When the ordered PbSe0.5Te0.5 (110) surface (I4_1/amd) (8.9 Å thick film) is calculated with HSE06 hybrid DFT, the computed smallest direct gap is 1.552 eV. In experiments on bulk PbSe0.5Te0.5 (alloy, Fm-3m), the band gap is 0.3 eV (300 K, optical gap).